Within SevenNet-l3i5 (machine-learned potential), cubic ScPb2TaO6 [Fm-3m] is found to have a volume per atom of 13.8 Å³/atom.
Within PBEsol, ordered KCl0.8I0.2 [R-3m] is found to have an elastic tensor component C13 of 13.10 GPa, an elastic tensor component C33 of 24.45 GPa, an elastic tensor component C44 of 13.38 GPa, a ν (Hill average) of 0.272, a polycrystalline longitudinal elastic wave velocity vl of 3.520 km s⁻¹ and an aggregate shear-wave velocity VS of 1.970 km s⁻¹.
TaVO5 [I4mm] (at 8 GPa) was studied in PET-OMAD-S (machine-learned potential), where its volume per atom equals 16.1 Å³/atom. Measurements on TaVO5 (Pnma) at ambient pressure find a volume of 16.19 Å³/atom (diffraction).
Sc3Si2N3O4 [I-4m2] was studied in SCAN, where its effective mass of electrons equals 0.71 m_0.
Fe3Co2Pt [P-3m1] was studied in PBE, where its net magnetization equals 2.11 μ_B/atom.
yttrium niobate [P4/nbm] was studied in RPBE (remark: doubtful), where its hole effective mass mh* harmonically averaged over directions equals 5.545 m_0.
A 2D form of VReS4 was studied in PET-OMat-S (machine-learned potential), where its formation energy equals -0.78 eV per atom.
Within r²SCAN+rVV10, ordered In0.6Ga0.4P0.4As0.6 [R3m] (+1% biaxial strain in the (0001) plane, other dimensions held) is found to have a strain-induced change in total energy of 2.456 meV atom⁻¹ and an average in-plane stress (tensile positive) of 1.552 GPa.
K2PbSnBr6 [P4/m] (at 4 GPa) was studied in HSEsol, where its theoretical bandgap equals 0.80 eV.
Within vdW-DF2, YTiO3 [P63/mmc] (remark: doubtful: it includes the strain energy of another functional's geometry) is found to have a formation energy of -3.60 eV per atom.
CuSbF2Br2 [P4mm] was studied in PBE+D3(BJ), where its theoretical bandgap equals 0.00 eV.
scandium tantalate [P-4m2] was studied in r2SCAN, where its theoretical bandgap equals 3.01 eV.